Computed values

ZrMoSi2 (Pmm2, no. 25) by DFT (PBEsol) -> atomic volume 16 Å³ per atom
GeSe2 (I-42d) by HSE06@PBE -> calculated band gap 2.4 eV [measured: GeSe2 (amorphous): optical gap = 2.25 eV]
NaLaMn2O6 (P4/mmm) by DFT (PBEsol) (remark: not the ground state) -> total magnetic moment per atom 0.6 μB per atom
SnZnPF (P4/mmm, no. 123) by DFT (PBEsol) -> lowest ω_opt(Γ) (< 0 if imaginary) -67.26 cm-1
Ga2Al2AsP3 (Fmm2, no. 42), +2% uniaxial strain along [010] by DFT (PBE) -> atomic volume 22 Å³ per atom
Ni3S2 (R32), -2.4% uniaxial strain along [11-20] by DFT (PBEsol) -> atomic volume 13 Å³ per atom [measured: unstrained Ni3S2 (R32): volume = 13.50 Å³/atom (diffraction)]
MoNb2N3 (P-3m1, no. 164) by DFT (PBE) -> calculated band gap 0.0 eV
Cu6TaNbTe8 (P-42m, no. 111) by DFT (PBEsol) (remark: doubtful) -> effective mass of electrons 0.96 mₑ